DFT results

r2SCAN run on tetragonal LiLaF4 (space group I4_1/a, tetragonal) finished: volumetric mass density = 4.48 g/cm3, signed distance to the hull of all other phases (positive above) = 43 meV atom⁻¹, E_coh = 5.52 eV atom⁻¹
r2SCAN+rVV10 run on monoclinic NbS2Br2 (space group C2/m, monoclinic) finished: net spin moment = 0.0 μB/atom
r2SCAN+rVV10 run on orthorhombic indium(II) bromide (InBr2) (space group Pnna, orthorhombic) finished: net spin moment = 0.0 μB/atom
PBEsol run on Sr2(CO3)(SeO3) (space group P21/m) finished: V/N = 14 Å^3/atom
DD-r2SCANH with spin-orbit coupling run on rhombohedral Cs4GeI3Br3 (space group R3c, rhombohedral) finished: calculated band-gap energy = 5.3 eV
optB86b-vdW run on orthorhombic indium titanate (In2TiO5) (space group Imm2, orthorhombic) finished: net spin moment = 0.0 μB/atom
HSE06+D3 run on Ga2B3N3Te2 (space group P3) finished: calculated direct band gap = 1.31 eV, volumetric mass density = 4.03 g/cm3, signed distance to the hull of all other phases (positive above) = 132 meV atom⁻¹
r2SCAN run on cubic LaNiH3 (space group Pm-3m, cubic) finished: E_form = -0.5 eV atom⁻¹
r2SCAN run on rhombohedral ScZrH3 (space group R-3m, rhombohedral) finished: calculated band-gap energy = 0.0 eV
r2SCAN+rVV10 run on cubic Cs2CuScI6 (space group Fm-3m, cubic) finished: calculated direct band gap = 2.00 eV
r2SCAN run on hexagonal PrPd2Al3 (space group P6/mmm, hexagonal), (20-21) facet finished: surface energy = 1.5 J/m²
r2SCAN run on monoclinic LiBe2F5 (space group P2_1, monoclinic) finished: ion-clamped dielectric constant = 1.80
r2SCAN run on tetragonal KMgHF2 (space group P4/mmm, tetragonal) finished: lowest direct bandgap of the r²SCAN bands used as model input = 6.61 eV
r2SCAN run on KCu2TaS4 (space group Ama2) finished: E_form = -1.0 eV atom⁻¹
r2SCAN run on monoclinic KAu3Te2 (space group C2/m, monoclinic) finished: V/N = 27 Å^3/atom
r2SCAN+rVV10 run on hexagonal Ca2AgPI2 (space group P6_3/mmc, hexagonal) finished: net spin moment = 0.0 μB/atom
r2SCAN run on orthorhombic BaCuInS3 (space group Cmcm, orthorhombic) finished: net spin moment = 0.0 μB/atom
isotropic Eliashberg theory in PBEsol run on trigonal AcTh2BiSb2 (space group P-3m1, trigonal) finished: superconducting transition temperature from isotropic Eliashberg theory = 0.0 K
HSE06 run on TlFeS2 (space group C2/m) finished: calculated direct band gap = 2.39 eV
r2SCAN+rVV10 run on cubic Cs2LiYH6 (space group Fm-3m, cubic) finished: net spin moment = 0.0 μB/atom
a learned potential, at 300 K with vibrations, on a structure that the potential relaxed and DFT didn't run on cubic Na3Li3Cr2F12 (space group Ia-3d, cubic) finished: MLIP atomic volume at 300 K with phonon contributions = 11.76 Å^3/atom; vs experimental value: volume = 11.71 Å³/atom (diffraction)
r2SCAN+rVV10 run on monoclinic Ra5Ba3Te8I8 (space group Cm, monoclinic) finished: E_form = -1.7 eV atom⁻¹
HSE06 run on beta-tellurium(VI) oxide finished: calculated direct band gap = 3.01 eV, volumetric mass density = 6.32 g/cm3, signed distance to the hull of all other phases (positive above) = -15 meV atom⁻¹; vs experimental value: density = 5.07 g/cm³
HSE06, on the structure from r2SCAN, of the electrons alone, at long wavelengths run on monoclinic Pt(CN)2 (space group Cm, monoclinic) finished: birefringence at the HSE06 level = 0.516, refractive index n (HSE06) = 1.805